Ba2ZrPbO6 (P4/mmm) by PBEsol (remark: doubtful) → static permittivity 66.9
tetragonal TiAgBaNaS4 (I-4) by PBEsol (remark: doubtful) → static permittivity 13.5
CuAu-ordered GaInP2 (P-4m2), -2.4% biaxial strain in the (001) plane by PBEsol (remark: doubtful) → static permittivity 13.6
triclinic C46H44N6Se2 (P-1) by r2SCAN+D3(BJ) (remark: doubtful) → static permittivity 5.9
BaCaV2O7 (C2) by PBEsol → static permittivity 11.0
tetragonal Na4SeO5 (I4) by PBEsol → static permittivity 7.5
rhombohedral Sb6MoO12 (R-3) by PBEsol → static permittivity 29.0
cubic HgZnRb2F6 (Fm-3m) by PBEsol → static permittivity 12.2
tetragonal SiO2 (I4_1/amd), started as anatase by r2SCAN → static permittivity 8.9 [measured: SiO2 (amorphous, vitreous silica): static permittivity 3.8 (293 K)]
rhombohedral AlScY2O6 (R-3) by PBEsol → static permittivity 25.5
beta-Ga2O3 (C2/m) by PBEsol → static permittivity 11.8 [measured: static permittivity 10 (approximate)]
Li3N (P6/mmm), +1.2% biaxial strain in the (0001) plane by PBEsol (remark: doubtful) → static permittivity 11.4 [measured: unstrained Li3N (P6/mmm): static permittivity 6 (along c, infrared reflectivity)]
Cs2SCl4Br2 (I4/mmm) by PBEsol → static permittivity 8.0
trigonal Ca2TeF2 (P-3m1) by r2SCAN → static permittivity 11.2
Lu2Ge2O7 (P43212) by r2SCAN → static permittivity 10.8
CuAu-ordered Ga2PAs, -2% biaxial strain in the (001) plane by PBEsol (remark: doubtful: the k-mesh, or the interpolation on it, may be too coarse) → static permittivity 13.9
AgLiWO4 (I-4) by PBEsol → static permittivity 6.0
monoclinic KH2PO3S (Cm), +1% biaxial strain in the (001) plane by PBEsol → static permittivity 7.0
Na2MgTiS4 (I-42m) by PBEsol → static permittivity 13.0
K2CdSiS4 (I-42m) by PBEsol → static permittivity 7.2
La6UO12 (R-3), +1% biaxial strain in the (0001) plane by PBEsol → static permittivity 18.6
monoclinic Pb2LiRbS3 (Cm) by r2SCAN (remark: doubtful: it relaxed to a cell whose proportions differ from the given one's by over 8%) → static permittivity 21.6
tetragonal HfAc2N2S2 (I4/mmm) by PBEsol (remark: doubtful) → static permittivity 108.3
cubic VAg3Te4 (P-43m) by PBEsol (remark: doubtful) → static permittivity 10.6